1. NiSn in Pnma, (010)-oriented surface, 9.5 Å thin film: r²SCAN+rVV10 surface energy σ 1.60 J/m^2
2. TiGeO$_{4}$ in Pmn2$_{1}$, (100)-oriented surface, 4.4 Å thin film: DFT-PBEsol electron affinity χ 5.71 eV
3. Ga2S3 in Imm2, (100) surface, 7.3 Å film: PBEsol+D3 electron affinity χ 3.96 eV
4. alpha-Sr2VO4 in I4/mmm, (001) surface, 18.8 Å film: DFT-HSE06 highest spin magnetic moment among all atomic sites 0.803 μ_B
5. Ba$_{3}$Sc$_{2}$O$_{6}$ in I4/mmm, (101)-oriented surface, 12.1 Å thin film: DFT-PBEsol surface energy σ 0.74 J/m^2
6. indium tribromide in C2/m, sheet, 1 monolayer: r²SCAN+D3(BJ) ionization potential (IP) 7.65 eV
7. ScAl$_{3}$O$_{6}$ in R3, neutral aluminum vacancy ($\mathrm{V_{Al}}$) (site 1 of 3), calculated in a cell of 40 atoms: DFT-PBEsol total spin moment per cell 3 μ_B, highest spin magnetic moment among all atomic sites 0.237 μ_B
8. caesium lead bromide in Pnma: HSE06@PBE calculated lowest direct bandgap 3.681 eV
9. Ti3IrSi4 in Pm, Ga substituting for Si (site 1 of 4), 12.5% Ga: DFT-PBE (remark: doubtful: the average over energy may be far from the value at the Fermi level itself, and can even change the other way) density of states N(E) averaged over approximately E$_{F}$ ± 0.4 eV 0.543 states/eV per atom
10. Li3LaCSe in P3m1, (11-20) surface, 8.1 Å film: DFT-PBE mean nearest-neighbour distance 2.289 Å, distance between the top and bottom atomic planes of the slab 8.072 Å, shortest interatomic contact 2.081 Å
11. CdZnS$_{2}$ in R3m, gallium substituting for zinc ($\mathrm{Ga_{Zn}}$) (site 2 of 2), 1 out of 8: DFT-r2SCAN (remark: doubtful) ΔE$_{sub}$ 1.55 eV
12. cubic tungstia: DFT-r2SCAN mean atomic volume 13.8 Å³ per atom [measured: WO3 (P21/c): volume 13.22 Å³/atom (diffraction)]
13. In in Im-3m, (111) surface, 7.7 Å film: DFT (LDA) (remark: doubtful) D(E$_{F}$) 0.441 states/eV per atom
14. Ni$_{2}$GeSi in Pmn2$_{1}$: PET-OMat-S (machine-learned potential) mean atomic volume 12.9 Å³ per atom
15. In2AlSb3 in I-4m2, (100) surface, 9.2 Å film: DFT-HSE06 ionization potential (IP) 5.03 eV
16. TiNbRu$_{2}$ in Fm-3m: DFT-r2SCAN density of states N(E) averaged over approximately E$_{F}$ ± 0.2 eV 0.972 states/eV per atom, mean Fermi velocity ⟨v$_{F}$⟩ 3.159 10⁵ m/s
17. MoAl$_{5}$ in P6$_{3}$22: DFT-PBEsol mean atomic volume 15.2 Å³ per atom [measured: volume 15.43 Å³/atom (diffraction)]
18. LuNi$_{4}$P$_{2}$ in P4$_{2}$/mnm, (001)-oriented surface, 3.5 Å thin film: MACE-MPA-0 (machine-learned potential) surface energy σ 1.73 J/m^2
19. marcasite-type RuAs2 in Pnnm, (100) surface, 10.9 Å film: DFT-PBEsol surface energy σ 2.30 J/m^2
20. B2 cobalt monoaluminide, (110)-oriented surface, 14.1 Å thin film: DFT (LDA) density of states N(E) averaged over approximately E$_{F}$ ± 0.2 eV 0.528 states/eV per atom
21. In$_{3}$AsSb$_{2}$ in Imm2, (010)-oriented surface, 6.8 Å thin film: DFT-PBEsol surface energy σ 0.50 J/m^2
22. ScGeSbTe$_{4}$ in R3m: DFT (LDA) mean atomic volume 28.5 Å³ per atom
23. NiAl$_{2}$ in Immm: PW91 calculated VBM–CBM gap 0.00 eV
24. YScGa4N6 in Cm: DFT-PBEsol E$_{form}$ -0.95 eV/atom
25. Lu6AlGaO12 in R-3: DFT-PBEsol mean atomic volume 12.5 Å³ per atom
26. Ge$_{3}$Si$_{3}$N$_{8}$ in Pm, aluminum substituting for germanium ($\mathrm{Al_{Ge}}$) (site 2 of 3), 1 out of 6: DFT-PBEsol ΔE$_{sub}$ -0.93 eV
27. bismuth oxysulphide in P-3m1: PBE+D3(BJ) calculated largest spacing between adjacent energy levels near the Fermi level 1.488 eV, calculated HOMO-LUMO gap 1.488 eV
28. fluorite-type LuH2 in Fm-3m, (111) surface, 14.5 Å film: DFT-PBE distance between the top and bottom atomic planes of the slab 13.29 Å, shortest interatomic contact 2.089 Å
29. MnP-type PdSn, (001)-oriented surface, 12.6 Å thin film: r²SCAN+SOC (remark: doubtful: it includes the strain energy of another functional's geometry) surface energy σ 1.07 J/m^2
30. Li$_{2}$HCl in R-3m, (11-20)-oriented surface, 5.0 Å thin film: DFT-PBE calculated lowest direct bandgap 3.432 eV
31. Ga$_{3}$P$_{2}$As in Imm2: DFT-PBE E$_{form}$ -0.39 eV/atom
32. galena (PbS) in Fm-3m, (001) surface, 11.8 Å film: DFT-PBEsol ionization potential (IP) 4.44 eV [measured: PbS (Fm-3m): ionisation energy 5 eV (photoemission threshold)]